Simulation summary

Crystal; Symmetry; observed; Method; Remark; Result
HfNi4Zn; F-43m; -; PET-OMat-S (machine-learned potential); -; min. optical phonon freq. at Γ (imag. as negative) 91.46 cm⁻¹
PrMnSi; P4/nmm; PrMnSi (Pmmn): ordered moment 2.86 μB (for Mn, 2 K, neutron powder diffraction); r2SCAN+SOC; 4f moments left out; "mean density of states in a window of roughly ±0.2 eV centred on E_F 0.728 states/eV per atom; largest on-site spin moment 2.246 μB; largest magnitude of the atomic orbital moment μ_L 0.007 μB"